Simulation summary

| crystal | symmetry | system | functional | volume [Å³ per atom] | lab value |
|---|---|---|---|---|---|
| VSn3O8 | P2 | - | PET-OMat-S (machine-learned potential) | 11.8 | - |
| Sr2SnZrO6 | #123 | - | PBE+U | 14.2 | - |
| MnS | #129 | at 2 GPa | MACE-MPA-0 (machine-learned potential) | 17.3 | MnS (F-43m) at ambient pressure: volume = 21.95 Å³/atom (diffraction) |
| Au | #229 | - | PW91 | 18.3 | Au (Fm-3m): volume = 16.96 Å³/atom (diffraction) |
| Mg2Cd3SeTe4 | R3m | - | vdW-DF-cx | 32.7 | - |
| 2H-CuInO2 | #194 | -0.8% biaxial strain in the (11-20) plane | PET-MAD-S 1.6+D3(BJ) (machine-learned potential) | 13.4 | unstrained CuInO2 (R-3m): volume = 13.60 Å³/atom (diffraction) |
| HfZrN2 | #129 | -1.2% biaxial strain in the (110) plane | GGA-PBEsol | 11.4 | - |
| In3AlO6 | #146 | -0.75% uniaxial strain along [1-100] | GGA-PBEsol | 11.5 | - |
| HfZrBr4Cl4 | #3 | - | SevenNet-l3i5+D3(BJ) (machine-learned potential) | 29.9 | - |
| TiSSe | P-3m1 | - | PBE+D3(BJ) | 19.2 | - |
| Ba3HfSn2O9 | #123 | -0.5% uniaxial strain along [110] | PET-MAD-S 1.6 (machine-learned potential) | 14.2 | - |
| Zn2HfSnO6 | #146 | at 4 GPa | GGA-PBEsol | 11.1 | - |
| MoPAs | #8 | +1.6% uniaxial strain along [100] | GGA-PBE | 16.3 | - |
| AuAg9In2 | #65 | at 6 GPa | r²SCAN | 17.1 | - |
| Hf4N4SO | #8 | - | SevenNet-0+D3(BJ) (machine-learned potential) | 19.9 | - |
| Mg2LiGe | #216 | - | PET-OMat-S (machine-learned potential) | 19.1 | - |
| Tl2In2IClBr2 | #99 | - | LDA | 29.0 | - |
| RhCo | #187 | +1% biaxial strain in the (11-20) plane | GGA-PBE | 13.1 | - |
| NaCl-type YS | - | at 1 GPa | PET-OMat-S (machine-learned potential) | 20.9 | YS (Fm-3m) at ambient pressure: volume = 20.65 Å³/atom (diffraction) |
| YSc2N3 | #12 | +3% biaxial strain in the (100) plane | PET-OMat-S+D3(BJ) (machine-learned potential) | 12.8 | - |
| TiNb2MoN4 | #156 | -1% biaxial strain in the (11-20) plane | GGA-PBE | 10.3 | - |
| Ag3Zn | #166 | - | LDA | 15.5 | - |
| Fe3RhCo2 | #51 | +0.8% uniaxial strain along [001] | GGA-PBE | 12.2 | - |
| ZnAuAlO4 | #160 | at 8 GPa | PET-OMat-S (machine-learned potential) | 11.2 | - |